DFT results

Experiment gives Rb2PdBr6 (Fm-3m) a volume of 27.94 Å³/atom (diffraction). Calculations on vacancy-ordered double perovskite Rb2PdBr6 in Fm-3m with r2SCAN+rVV10 yield a volume of 30 Å³/atom.
Measurements on CdTe (sphalerite, F-43m) find a formation enthalpy of -24.3 kcal/mol. With r2SCAN+rVV10, we obtain for hexagonal CdTe an energy of formation of -0.5 eV/atom.